At the PBEsol level, the (110) surface of Ti2ZrCN2 in I4mm (6.5 Å film) (remark: doubtful) shows a density of states within about 0.2 eV of the Fermi energy of 0.288 states/eV per atom. According to PBE, the (001) surface plane of B20 nickel monosilicide in No. 198 (6.8-Å-thick slab) has a density of states within about 0.2 eV of the Fermi energy of 0.388 states/eV per atom. According to WC, the (110) surface plane of tetragonal B2 Cr1 Mo1 in No. 109 (6.4-Å-thick slab) (remark: doubtful) has a density of states within about 0.2 eV of the Fermi energy of 0.603 states/eV per atom. At the PBE level, the (110) surface plane of CsCl-type CoTi (16.9-Å-thick slab) (remark: doubtful) shows a density of states within about 0.2 eV of the Fermi energy of 0.838 states/eV per atom and a maximum atom-resolved spin moment of 0.964 μB. At the PBEsol level, the (100) surface plane of vanadium(IV) oxide(R) (11.3-Å-thick slab) shows a density of states within about 0.2 eV of the Fermi energy of 0.471 states/eV per atom, a near-E_F spin polarization of 81.13 % and a maximum atom-resolved spin moment of 0.915 μB. At the PBE+D3(BJ) level, a nanosheet of monoclinic ordered MoS0.25Se0.25Te1.5 in No. 6 (layer number N = 1) shows a density of states within about 0.2 eV of the Fermi energy of 0.326 states/eV per atom. According to PBE, the (11-20) surface of WC-type MoN in P-6m2 (7.2 Å film) has a density of states within about 0.2 eV of the Fermi energy of 0.673 states/eV per atom. At the PBE level, the (110) surface plane of orthorhombic Au1 Cu1 Pt1 Ru1 in No. 25 (9.0-Å-thick slab) shows a density of states within about 0.2 eV of the Fermi energy of 1.144 states/eV per atom, a near-E_F spin polarization of 3.81 % and a maximum atom-resolved spin moment of 0.332 μB. According to PBEsol, cubic Cd3 Pd1 in No. 221 (remark: doubtful) has a density of states within about 0.2 eV of the Fermi energy of 0.308 states/eV per atom. At the PBEsol level, the (010) surface plane of orthorhombic Ni1 Pt1 Si2 in No. 26 (17.3-Å-thick slab) shows a density of states within about 0.2 eV of the Fermi energy of 0.427 states/eV per atom. According to PBE, the (100) surface of Al2Cu in C2/m (6.7 Å film) has a density of states within about 0.2 eV of the Fermi energy of 0.505 states/eV per atom. At the PBEsol level, a (001)-oriented film of indium metal (In) (approximately 13 Å thick) (remark: doubtful) shows a density of states within about 0.2 eV of the Fermi energy of 0.640 states/eV per atom. According to revPBE, tetragonal Bi2 In5 P3 in No. 119 (remark: doubtful) has a density of states within about 0.2 eV of the Fermi energy of 0.025 states/eV per atom. According to r2SCAN, orthorhombic Al1 B2 N2 P1 in No. 44 has a density of states within about 0.2 eV of the Fermi energy of 0.169 states/eV per atom. According to PBE, a (100)-oriented film of ordered Sc0.5In0.5N (approximately 10 Å thick, {110} in cubic notation, with aluminum replacing the outermost scandium) has a density of states within about 0.2 eV of the Fermi energy of 0.209 states/eV per atom. At the PBEsol level, a (10-11)-oriented film of ordered Mg0.75Cd0.25 (approximately 7 Å thick, with Ag on the outermost Cd sites) (remark: doubtful: the k-mesh, or the interpolation on it, may be too coarse) shows a density of states within about 0.2 eV of the Fermi energy of 0.496 states/eV per atom. According to PBE, the (010) surface plane of orthorhombic Co1 Fe3 in No. 65 (5.9-Å-thick slab) has a density of states within about 0.2 eV of the Fermi energy of 0.924 states/eV per atom, a near-E_F spin polarization of -45.00 % and a maximum atom-resolved spin moment of 2.625 μB. At the PBE level, the (110) surface plane of orthorhombic Mo1 Ta1 W1 in No. 42 (5.3-Å-thick slab) shows a density of states within about 0.2 eV of the Fermi energy of 1.087 states/eV per atom. According to r2SCAN, L10 NiFe in No. 123 has a density of states within about 0.2 eV of the Fermi energy of 0.552 states/eV per atom, an average Fermi velocity of 5.617 10⁵ m/s, a near-E_F spin polarization of -53.77 % and a maximum atom-resolved spin moment of 2.896 μB. In experiments on Fe0.5Ni0.5 (alloy, Fm-3m), the ordered moment is 2.6 μB (for Fe, neutron diffraction and magnetometry). At the optB88-vdW level, orthorhombic Ir1 Pt1 Si2 in No. 26 shows a density of states within about 0.2 eV of the Fermi energy of 0.148 states/eV per atom. At the PBE+D3(BJ) level, a (110) film of GaBi (about 11 Å thick, with P for the outermost Bi) (remark: doubtful) shows a density of states within about 0.2 eV of the Fermi energy of 0.131 states/eV per atom. At the PBE level, the (100) surface plane of tetragonal La1 Sb1 Te1 in No. 129 (6.6-Å-thick slab) (remark: doubtful) shows a density of states within about 0.2 eV of the Fermi energy of 0.909 states/eV per atom. According to r2SCAN, the (0001) surface of hcp Cu in P63/mmc (4.1 Å film) has a density of states within about 0.2 eV of the Fermi energy of 0.337 states/eV per atom. At the LDA level, the (100) surface of GaAl2 in C2/m (7.0 Å film) (remark: doubtful) shows a density of states within about 0.2 eV of the Fermi energy of 0.355 states/eV per atom. According to PBEsol, the (001) surface plane of B1 hafnium mononitride (9.1-Å-thick slab) has a density of states within about 0.2 eV of the Fermi energy of 0.473 states/eV per atom. According to PBE, CuAu-type NiPt has a density of states within about 0.2 eV of the Fermi energy of 1.477 states/eV per atom, an average Fermi velocity of 3.224 10⁵ m/s, a near-E_F spin polarization of -55.07 % and a maximum atom-resolved spin moment of 0.737 μB. In the lab, Ni0.5Pt0.5 (alloy, Fm-3m) shows an ordered moment of 0.28 μB (for Ni, magnetic diffuse neutron scattering). According to PBE, the (10-10) surface plane of hexagonal ferrous selenide (FeSe) in No. 186 (10.1-Å-thick slab) (remark: not the ground state) has a density of states within about 0.2 eV of the Fermi energy of 0.691 states/eV per atom, a near-E_F spin polarization of 5.16 % and a maximum atom-resolved spin moment of 2.398 μB. At the PBE level, the (10-10) surface plane of hexagonal zirconium mononitride (ZrN) in No. 194 (8.2-Å-thick slab) shows a density of states within about 0.2 eV of the Fermi energy of 0.377 states/eV per atom. According to PBEsol, the (110) surface plane of tetragonal Al2 Cu1 Ti1 in No. 123 (4.0-Å-thick slab) has a density of states within about 0.2 eV of the Fermi energy of 0.974 states/eV per atom. According to PBEsol, the (10-10) surface plane of rhombohedral Al1 Cu1 in No. 166 (4.8-Å-thick slab) has a density of states within about 0.2 eV of the Fermi energy of 0.459 states/eV per atom. According to PBE, a (001)-oriented film of calcium monosilicide (CaSi) (approximately 8 Å thick, with Ba on the outermost Ca sites) has a density of states within about 0.2 eV of the Fermi energy of 0.513 states/eV per atom. At the PBE level, the (010) surface plane of orthorhombic Au1 Cu1 Sn2 in No. 44 (10.5-Å-thick slab) shows a density of states within about 0.2 eV of the Fermi energy of 0.559 states/eV per atom.